Formula, Symmetry, System, Theory, Remark, Result, experimental value
pristine Cu(111), -, "reaction Si2Cl6 → Si(SiCl3)Cl2* + Cl*, 0.88 nm² surface unit cell", RPBE//r2SCAN+rVV10, r2SCAN+rVV10 missed its lab check on barriers, transition-state energy referenced to the reactants at infinite separation 1.99 eV, -
beta-Ga2O3, C2/m, "P on O's site, charge +2, spin 1/2, on the O site with 3 Ga at a mean 1.91 Å, about C1 symmetry, nucleus: Ga with 3 O at 1.80 to 1.85 Å and 1 P at 2.24 Å, 2.24 Å from the atom with the most spin", HSE06 hybrid DFT, this charge is never the stable one; the isotropic part lacks core polarization, ⁶⁹Ga isotropic hyperfine coupling -39.3 MHz; Ga-69 dipolar hyperfine constant A_dip (A∥ = A_iso + 2A_dip) 2.99 MHz, -
reaction Cu(acac)* → Cu* + acac* on Al-terminated θ-CuAl2(001), -, acac: acetylacetonate, optB88-vdW//rev-vdW-DF2, this method puts whole depositions too far uphill; the surface itself rearranges, "reaction energy relative to isolated adsorbed species, without coadsorbate interactions -0.21 eV", -
AgYSb₂, P4/nmm, -, r2SCAN meta-GGA, -, unit-cell edge length a 4.285 Å; unit-cell parameter c 10.737 Å, "a = 4.276, c = 10.48 Å (polycrystal, quoted from Sologub et al.)"